Simulation summary

We ran hybrid DFT (HSE06) on Cs$_2$TeCl$_4$Br$_2$ (space group I4/mmm) and found that its mean electron effective mass is 0.62 electron masses.

When AuIn$_3$ (space group Pmmn) is calculated with DFT (PBEsol) (remark: without LO-TO splitting), the highest zone-center phonon frequency is 179 cm⁻¹.

We ran DFT (r2SCAN) on Si$_{As}$ (next to 2 Al and 2 In) in In$_2$AlAs$_3$ (space group C222$_1$) (1 in 12) and found that its lattice constant a is 5.938 Å, its lattice constant b is 17.91 Å, its lattice constant c is 5.965 Å, its mean distance from the doped site to its 4 nearest neighbours is 2.518 Å and its change in volume per atom is 0.070 %.

When Ca$_6$Sb$_5$P (space group P31m) is calculated with hybrid DFT (HSE06), the density of states within about 0.4 eV of the Fermi level is 0.093 states/eV per atom.

We ran GW (G0W0 from HSE06) on InGaP$_2$ (space group Cm) and found that its calculated band gap is 1.93 eV. Experiment gives Ga0.5In0.5P (alloy, F-43m) a band gap of 1.85 eV (direct).

We ran DFT (r2SCAN) on RbCrSnSe4 (space group Pm) and found that its calculated widest gap near the Fermi level is 0.282 eV and its calculated gap between filled and empty levels is 0.282 eV.

We ran PBEsol+D3(BJ) on Ga$_8$Se$_5$S$_3$ (space group P3m1) (remark: doubtful: it includes the strain energy of another functional's geometry) and found that its formation energy is -0.59 eV per atom.

When Zn$_{Al}$ in Hf$_3$RhCu$_2$Al$_3$ (space group P31m) (1 in 9) is calculated with hybrid DFT (HSE06), the substitution energy is 0.94 eV.

We ran DFT (PBEsol) on N substituting for O (site 3 of 3) in Sc6O5 (space group C2/m) (1 in 15) and found that its density of states within about 0.4 eV of the Fermi level is 0.443 states/eV per atom.

When Ir$_{Pd}$ in SrPdF$_5$ (space group C2/c) (1 in 4) is calculated with HISS, the calculated widest gap near the Fermi level is 2.554 eV, the calculated gap between filled and empty levels is 2.554 eV, the net spin moment of the cell is 1 μB and the largest spin moment on one atom is 0.693 μB.

We ran DFT (PBEsol) on the (100) surface of Ba2OHI (space group C2/m) (6.1 Å film) and found that its ionization potential is 4.98 eV.

We ran DFT (r2SCAN) on Sb$_{Bi}$ (3-fold site) in Bi$_2$OS$_2$ (space group Cmc2$_1$) (1 in 12) and found that its substitution energy is 0.23 eV.

We ran PBEsol+U on Fe$_2$Si$_3$Ge$_5$As$_3$P$_5$ (space group P1) and found that its hole mass (harmonic mean over directions) is 0.343 m_e and its median energy of the optical transitions is 3.486 eV.

We ran hybrid DFT (HSE06) on antifluorite dimagnesium carbide (110) (15.3 Å film) and found that its ionization potential is 4.32 eV.

When Mg$_2$Sn$_3$GeO$_6$ (space group Cm) is calculated with hybrid DFT (HSE06), the median energy of the optical transitions is 6.050 eV.

When a film, in (0001) orientation, of Pt$_2$In$_3$ (about 11 Å thick, with Zn for the outermost In) is calculated with hybrid DFT (HSE06) (remark: doubtful), the work function is 4.57 eV.

When Gd4Sb3 (space group I-43d) is calculated with DFT (PBEsol), the lattice constant a is 9.180 Å.

When a (11-20) film of VO (about 9 Å thick, with S for the outermost O) is calculated with rMS-RPBEl (remark: doubtful: the cells may be in different spin or electronic states, so their differences needn't come from the stated change), the density of states within about 0.2 eV of the Fermi level is 0.646 states/eV per atom.

When Pb substituting for Al in chalcopyrite AgAlSe2 (space group I-42d) (1 in 10) is calculated with hybrid DFT (HSE06), the calculated widest gap near the Fermi level is 1.048 eV, the calculated gap between filled and empty levels is 0.430 eV, the net spin moment of the cell is 1 μB and the largest spin moment on one atom is 0.130 μB. In the lab, undoped AgAlSe2 (chalcopyrite, I-42d) shows a band gap of 2.55 eV.

When La$_3$Rh$_9$B$_2$Ge (space group P$\bar{3}$m1) is calculated with hybrid DFT (HSE06), the density of states within about 0.4 eV of the Fermi level is 0.434 states/eV per atom, the shear modulus (Hill average) is 42.18 GPa, the Young's modulus (Hill average) is 116.5 GPa, the elastic constant C11 is 220.2 GPa, the elastic constant C12 is 128.8 GPa and the elastic constant C13 is 146.8 GPa.

We ran r²SCAN+D3(BJ)-ATM on Ti$_2$GeO$_6$ (001) (space group P4$_2$/mnm) (8.8 Å film) and found that its electron affinity is 4.70 eV.

When Zn$_{Cr}$ in chromium antimony triselenide (space group Pnma) (1 in 8) is calculated with DFT (r2SCAN), the calculated widest gap near the Fermi level is 0.908 eV and the calculated gap between filled and empty levels is 0.000 eV. Experiment gives undoped CrSbSe3 (Pnma) a band gap of 0.7 eV (polycrystal, resistivity against temperature).

We ran v2-sregTM on neutral vanadium on the Mn site in TiV$_2$Mn (space group Immm) (36-atom cell) and found that its density of states within about 0.4 eV of the Fermi level is 1.077 states/eV per atom.

We ran hybrid DFT (HSE06) on V$_4$SbSe$_8$ (space group F$\bar{4}$3m) and found that its density of states within about 0.4 eV of the Fermi level is 0.138 states/eV per atom, its spin polarisation near the Fermi level is 39.20 % and its largest spin moment on one atom is 2.001 μB.

When Mg$_2$HgZn$_3$Te$_6$ (space group P3m1) is calculated with PBEsol+D3(BJ), the calculated widest gap near the Fermi level is 0.448 eV and the calculated gap between filled and empty levels is 0.448 eV.

We ran hybrid DFT (HSE06) on V$_{N}^{0}$ (next to 6 Hf) in ScHf$_3$N$_4$ (space group Pm$\bar{3}$m) (32-atom cell) and found that its density of states within about 0.4 eV of the Fermi level is 0.234 states/eV per atom.

We ran WC on LuLaO$_2$ (11$\bar{2}$0) (space group R$\bar{3}$m) (5.1 Å film) (remark: doubtful: it includes the strain energy of another functional's geometry) and found that its surface energy is 1.77 J/m².

When In$_2$AlNP$_2$ (010) (space group Imm2) (9.8 Å film) is calculated with DFT (PBEsol), the ionization potential is 4.54 eV.

When B$_{i}^{0}$ in In$_3$Sn (space group P4/mmm) (32-atom cell, In-rich) is calculated with hybrid DFT (HSE06) (remark: doubtful: it includes the strain energy of another functional's geometry), the formation energy is 2.25 eV.

We ran OFR2 on ZrAuIn (11$\bar{2}$0) (space group P6$_3$/mmc) (9.6 Å film) and found that its work function is 4.18 eV.

When H$_{O}$ in uraninite (urania) (1 in 16) is calculated with hybrid DFT (HSE06), the net spin moment of the cell is 17 μB and the largest spin moment on one atom is 1.803 μB.

We ran hybrid DFT (HSE06) on C$_{O}$ (next to 2 Zr) in Ruddlesden-Popper Ba$_2$ZrO$_4$ (1 in 20) and found that its calculated widest gap near the Fermi level is 2.111 eV, its calculated gap between filled and empty levels is 2.111 eV and its net spin moment of the cell is 2 μB.